First-principles data

Be₄MgTe₅ (space group I-4m2, tetragonal) / GFN1-xTB (tight binding) / average volume per atom: 22.3 Å^3/atom
ordered Sc₁.₅Ga₀.₅N (space group P6₃/mmc, hexagonal) / PET-OMat-S (machine-learned potential) / average volume per atom: 14.5 Å^3/atom
carbon ditelluride (CTe₂) (space group Cmce, orthorhombic) / LDA / average volume per atom: 27.6 Å^3/atom
Pd₇Co (space group I4/mmm, tetragonal) / MACE-MPA-0 (machine-learned potential) (remark: not the ground state) / average volume per atom: 15.0 Å^3/atom
SrBi3Fe3TiO12 (space group R3) / HSE06 / average volume per atom: 12.5 Å^3/atom
C₆H₁₀N₂₂O₄ (space group P-1, triclinic) / HSE06+D3(BJ) / average volume per atom: 10.2 Å^3/atom; vs expt.: volume 10.11 Å³/atom (173 K, diffraction)
C₂H₂N₆O₄ (space group P2₁/c, monoclinic) / r2SCAN+D4 / average volume per atom: 10.9 Å^3/atom; vs expt.: volume 11.47 Å³/atom (293 K, diffraction)
Mg₄Sn₃S₇ (space group Imm2, orthorhombic), at 0.5 GPa / r²SCAN / average volume per atom: 20.8 Å^3/atom
C34H42N6NiS4 (space group P-1), at 1.5 GPa / BEEF-vdW (remark: doubtful: the cell isn't fully relaxed) / average volume per atom: 9.8 Å^3/atom; vs expt.: C34H42N6NiS4 (P-1) at ambient pressure: volume 10.96 Å³/atom (296 K, diffraction)
Sr2MgO2I2 (space group C2/m), -1% biaxial strain in the (001) plane / r²SCAN / average volume per atom: 24.8 Å^3/atom
Fe2Pd2Ni3 (space group C2/m), +1.6% biaxial strain in the (001) plane / PET-OMat-S (machine-learned potential) / average volume per atom: 12.5 Å^3/atom
Zr₂FeRh (space group Cmmm, orthorhombic) / BEEF-vdW / average volume per atom: 17.2 Å^3/atom
BaBiSeS (space group R3m, rhombohedral) / WC / average volume per atom: 29.7 Å^3/atom
C24H12B2N4S4 (space group P-1), at 2 GPa / r2SCAN+D3(BJ) / average volume per atom: 10.8 Å^3/atom; vs expt.: C24H12B2N4S4 (P-1) at ambient pressure: volume 12.65 Å³/atom (173 K, diffraction)
Hf₂Sn (space group I4/mmm, tetragonal) / HSE06 / average volume per atom: 21.8 Å^3/atom
Sc3CdIr4Rh4Al4 (space group P-43m) / SevenNet-0 (machine-learned potential) / average volume per atom: 15.3 Å^3/atom
B₄NP₂Sb (space group Pmm2, orthorhombic) / PET-MAD-S 1.6 (machine-learned potential) / average volume per atom: 11.6 Å^3/atom
ZrIn2Ga (space group I4/mmm) / HSE06 / average volume per atom: 20.6 Å^3/atom
WAl8 (space group I4/mmm), +2% biaxial strain in the (001) plane / EAM (force field) (remark: doubtful: it relaxed to a cell whose proportions differ from the given one's by over 8%) / average volume per atom: 16.9 Å^3/atom
NbAl₆ (space group C2/m, monoclinic), -0.8% uniaxial strain along [001] / PET-OMat-S (machine-learned potential) / average volume per atom: 16.7 Å^3/atom
Ru2PdNi3GeSi2 (space group Ama2) / r²SCAN / average volume per atom: 12.4 Å^3/atom
SnHg₃Se₄ (space group I-42m, tetragonal), +2% uniaxial strain along [100] / r²SCAN / average volume per atom: 31.7 Å^3/atom
Ag₃CuSe₂ (space group R32, rhombohedral), -1% biaxial strain in the (11-20) plane / HSE03 / average volume per atom: 21.4 Å^3/atom
Mg₆SnAl (space group P4/mmm, tetragonal), +1.5% biaxial strain in the (100) plane / r²SCAN / average volume per atom: 21.7 Å^3/atom
Co₆PtNi₂ (space group P-3m1, trigonal) / HISS (remark: doubtful) / average volume per atom: 13.0 Å^3/atom
Li14MnCuO9 (space group P3), +2% biaxial strain in the (0001) plane / r²SCAN / average volume per atom: 9.3 Å^3/atom
Ta2TiSiC4 (space group P3m1), -2% biaxial strain in the (10-10) plane / MACE-MPA-0 (machine-learned potential) / average volume per atom: 12.6 Å^3/atom
Nb₈Ru₃Zn (space group P4/mmm, tetragonal) / r²SCAN / average volume per atom: 16.6 Å^3/atom
CsIF₂ (space group P6₃/mmc, hexagonal) / PET-MAD-S 1.6 (machine-learned potential) / average volume per atom: 33.2 Å^3/atom
Mg₅Sn₂ (space group C2/m, monoclinic) / PET-OMAD-S (machine-learned potential) / average volume per atom: 22.3 Å^3/atom
Ti5Co4Al (space group P4/mmm) / PBEsol / average volume per atom: 13.3 Å^3/atom
LiIn₃Sb₂Te₂ (space group P-4m2, tetragonal) / SCAN+rVV10 / average volume per atom: 33.5 Å^3/atom